elemental sulfur [No. 15], external pressure of 8 GPa; HSE06+D3; computed band gap 2.59 eV; vs experimental value: S (Fddd) at ambient pressure: band gap = 2.65 eV (direct)
TlSe-type In0.5Ga0.5Se; AM05; computed band gap 0.00 eV
Sn4Rh [No. 152], external pressure of 1.5 GPa; HISS; computed band gap 0.00 eV
Sn2CuCo [No. 164]; DFT-PBEsol; computed band gap 0.00 eV
Xe [P63/mmc], -3.6% biaxial strain in the (0001) plane; HSE06+D3; computed band gap 7.35 eV; vs experimental value: Xe (solid): band gap = 9.3 eV (solid, at zero pressure)
VLuPO [No. 51], (100) in-plane biaxial strain of -1%; DFT-HSE06; computed band gap 1.21 eV
C4H8CuN2O4 [No. 14], external pressure of 4 GPa; r2SCAN+rVV10; computed band gap 1.58 eV
Cd2SnGeP4 [C2]; HSEsol; computed band gap 1.42 eV
orthorhombic inverse perovskite Ca3SiO [No. 62]; DFT-r2SCAN; computed band gap 0.35 eV; vs experimental value: band gap = 0.87 eV (powder, diffuse reflectance)
Fe3CoN4 [No. 7]; DFT-PBEsol; computed band gap 0.00 eV
Mo5W4Nb [No. 123]; vdW-DF2; computed band gap 0.00 eV
AlCoGe [No. 131]; PBEsol+DMFT; computed band gap 0.00 eV
Sn2ReMnNd2 [No. 115]; DFT-PBEsol; computed band gap 0.00 eV
TeOCl4 [No. 87]; DD-RSH-CAM; computed band gap 3.04 eV
Sn4Ta4TeSe3 [I4mm], +1% biaxial strain in the (001) plane; rVV10; computed band gap 0.00 eV
Fr2AsOF5 [No. 107], under uniaxial strain of -0.8% in the [110] direction; DFT-HSE06; computed band gap 5.18 eV
VHfRu2N4 [No. 160]; AM05; computed band gap 0.00 eV
GaZn2AgO4 [No. 121], external pressure of 8 GPa; DFT-PBEsol; computed band gap 0.00 eV
Na2H11PO8 [No. 31]; HSE06+D3(BJ); computed band gap 7.22 eV
CaScSn6 [P4/mmm]; DFT-r2SCAN; computed band gap 0.00 eV
barium metaphosphate [No. 15]; DFT-HSE06; computed band gap 7.19 eV
LaSc3As4Se4 [Pm], +2.25% biaxial strain in the (010) plane, other dimensions held; evGW0@r2SCAN; computed band gap 0.49 eV
C5FeTe5 [No. 15]; DFT-HSE06; computed band gap 1.03 eV
Fe2Si [P-3m1], no spin; DFT-PBEsol; computed band gap 0.00 eV